Calculated properties

1. Bi4TeSe5, sheet: SevenNet-l3i5 (machine-learned potential) formation energy from the elements -0.37 eV/atom
2. monoclinic Ge2SSe3Sn2 (Pm), at 3 GPa: r²SCAN theoretical min. direct gap 0.904 eV
3. orthorhombic Nb2O8VW (Pmmm): LDA (VWN) magnetic moment 0.19 μB/atom
4. monoclinic Mo2N3W (C2/m), C2/m order with 50% unlike pairs: PET-MAD-S 1.6 (machine-learned potential) total energy with respect to the C2/m configuration with 33% unlike-atom pairs 0.512 meV atom⁻¹
5. RbAgSe (I4/mmm): PBE harmonic mean of the directional hole effective masses 1.097 m_0
6. Pd2NiZn (Pmm2): SevenNet-0 (machine-learned potential) (remark: without LO-TO splitting) highest optical phonon frequency at Γ 212 1/cm
7. 3C-CSi (F-43m): PBEsol theoretical bandgap 1.24 eV; vs lab value: band gap = 2.4 eV (beta)
8. cubic AgAlPdTi (F-43m): PET-MAD-S 1.6 (machine-learned potential) atomic volume 15.7 Å^3/atom
9. BAl2N3 (P3m1): LDA formation energy from the elements -1.43 eV/atom
10. MgGeO3 (R32), +2.4% biaxial strain in the (0001) plane: PW91 theoretical bandgap 2.70 eV; vs lab value: unstrained MgGeO3 (Pbca): optical gap = 5.68 eV (polycrystal, 295 K, diffuse reflectance)
11. orthorhombic Ge2Lu (Cmmm), +1% biaxial strain in the (100) plane: r²SCAN electronic DOS in a window of about ±0.2 eV centered on the Fermi energy 0.364 states/eV per atom, ΔE vs. the undeformed cell 1.923 meV atom⁻¹, average in-plane normal stress (+ tensile, − compressive) 1.458 GPa
12. monoclinic AlB2InN4 (Pm): PBE0 theoretical bandgap 2.72 eV